First-principles data

compound  symmetry  system  functional  mean atomic volume [Å^3/atom]  experiment
Cs₃TaSe₄  I4̄2m  under 1.5 GPa  r²SCAN  46.7  -
Ba₂Cu₃O₅  Immm  -  GGA-PBEsol  13.5  -
carbon dioxide phase III  -  -  r2SCAN+D4  14.0  CO2 (Pa-3): volume 14.82 Å³/atom (150 K, diffraction)
Sr₂CoZnO₂S₂  P3m1  -  PBE0  19.2  -